Computed values

We ran revPBE on Ag$_{2}$Cd [R-3m] and found that its volume is 19.6 Å³ per atom. When HfTa$_{2}$C$_{3}$ [P-3m1] is calculated with r2SCAN, the density of states within about 0.2 eV of the Fermi level is 0.249 states/eV per atom, the shear modulus (Hill average) is 228.0 GPa, the Young's modulus (Hill average) is 548.4 GPa, the elastic constant C11 is 598.8 GPa, the elastic constant C12 is 143.1 GPa and the elastic constant C13 is 177.4 GPa. When Sr2PdO3 [Immm] is calculated with TPSS, the computed smallest direct gap is 0.644 eV. We ran PET-OMAD-S (machine-learned potential) on YScAlN3 [P3m1] and found that its shear modulus (Hill average) is 117.0 GPa, its Young's modulus (Hill average) is 292.9 GPa, its elastic constant C11 is 361.4 GPa, its elastic constant C12 is 129.4 GPa, its elastic constant C13 is 92.35 GPa and its elastic constant C33 is 416.0 GPa. We ran PBE on InGaN$_{2}$ [P-4m2] ((110) in-plane biaxial strain of +1%) and found that its volume is 13.9 Å³ per atom. We ran PBEsol on rock-salt LiCl [Fm-3m] and found that its shear modulus (Hill average) is 24.02 GPa, its Young's modulus (Hill average) is 58.77 GPa, its elastic constant C11 is 64.42 GPa, its elastic constant C12 is 20.91 GPa and its elastic constant C44 is 25.66 GPa. Experiment gives it a shear modulus of 19.26 GPa (rock salt, 295 K, Hill average of single-crystal constants, ultrasonic pulse), a Young's modulus of 47.97 GPa (NaCl structure, polycrystal, 298 K, Voigt-Reuss-Hill average of single-crystal constants, from single-crystal elastic constants), a C11 of 49.4 GPa (rock-salt, single crystal, 298 K), a C12 of 23.1 GPa (single crystal, 300 K) and a C44 of 24.6 GPa (single crystal, 300 K). When zinc-blende AlAs is calculated with r2SCAN, the hole mass (harmonic mean over directions) is 0.266 m_e. When TiTaCN [P4/mmm] (cell parameters taken from HfTaCN) is calculated with SCAN, the density of states within about 0.2 eV of the Fermi level is 0.391 states/eV per atom and the mean Fermi velocity is 7.312 10⁵ m/s. We ran PBE on TiAgCuW [P4mm] and found that its density of states within about 0.2 eV of the Fermi level is 0.807 states/eV per atom, its mean Fermi velocity is 3.134 10⁵ m/s and its spin polarisation near the Fermi level is -6.96 %. We ran MACE-MPA-0 (machine-learned potential) on HfZrC$_{2}$ [R-3m] and found that its volume is 12.9 Å³ per atom. We ran SevenNet-l3i5+D3(BJ) (machine-learned potential) on ScGaAl$_{2}$N$_{4}$ [P4mm] and found that its elastic constant C44 is 169.0 GPa, its Poisson's ratio (Hill average) is 0.245, its longitudinal speed of sound in a polycrystal is 9.102 km/s, its transverse speed of sound in a polycrystal is 5.292 km/s and its elastic Debye temperature is 828.9 K. We ran PET-OMat-S (machine-learned potential) on Al3P2Sb [P3m1] and found that its mean lattice thermal conductivity at 300 K is 24.14 W/(m K), its lattice thermal conductivity across the c axis at 300 K is 29.48 W/(m K), its lattice thermal conductivity along the c axis at 300 K is 13.46 W/(m K) and its mean lattice thermal conductivity at 300 K with a single isotope of each element is 24.36 W/(m K). When MgZnO2 [P-6m2] (+2% biaxial strain in the (0001) plane) is calculated with GW (G0W0 from PBE), the computed band gap is 2.84 eV. Experimentally, Mg0.5Zn0.5O (alloy) has a band gap of 4.5 eV (film). When MgCdBeS$_{3}$ [P3m1] is calculated with PBEsol, the density is 3.294 g/cm³, the mean distance to the nearest neighbour is 2.286 Å, the lattice constant a is 3.819 Å, the lattice constant c is 9.656 Å and the mean distance from the Be site to its 4 nearest neighbours is 2.231 Å. When BAl$_{2}$P$_{2}$As [P3m1] is calculated with PBEsol, the hole mass (harmonic mean over directions) is 0.280 m_e, the shear modulus (Hill average) is 54.71 GPa, the Young's modulus (Hill average) is 137.6 GPa, the elastic constant C11 is 167.6 GPa and the elastic constant C12 is 50.57 GPa. We ran AM05 on B2 AuZn and found that its density of states within about 0.2 eV of the Fermi level is 0.227 states/eV per atom and its mean Fermi velocity is 14.99 10⁵ m/s. We ran r2SCAN on zinc-blende AlP (+2% strain applied along the [111] axis) and found that its computed band gap is 1.86 eV. Experimentally, unstrained AlP (cubic, F-43m) has a band gap of 2.42 eV. When ZrTa$_{2}$C$_{3}$ [Immm] is calculated with PBE, the computed band gap is 0.00 eV. When cubic BaF$_{2}$ [Fm-3m] is calculated with r²SCAN+rVV10, the computed band gap is 7.30 eV. When it is measured, the band gap is 11.0 eV (cubic fluorite). When TiIr$_{3}$ [I4/mmm] is calculated with PBEsol (remark: without LO-TO splitting), the highest zone-center phonon frequency is 243 cm⁻¹. When LaYCu2O4 [P2/m] is calculated with PBEsol (remark: doubtful: it relaxed to a cell whose proportions differ from the given one's by over 8%), the volume is 16.4 Å³ per atom. When WC-type NbN (at p = 1.5 GPa) is calculated with PBEsol (remark: doubtful), the Drude plasma energy (along c) is 1.419 eV. As measured, NbN (Fm-3m) has a plasma energy of 7.17 eV (film, 295 K, Drude-Lorentz fit to published optical spectra). When zinc-blende GaP is calculated with PBEsol, the computed band gap is 1.46 eV. In the lab, it shows a band gap of 2.26 eV (cubic, 300 K). We ran r2SCAN on SiGe [R-3m] and found that its lattice constant a is 3.923 Å, its lattice constant c is 19.23 Å, its density is 3.915 g/cm³ and its mean distance to the nearest neighbour is 2.393 Å.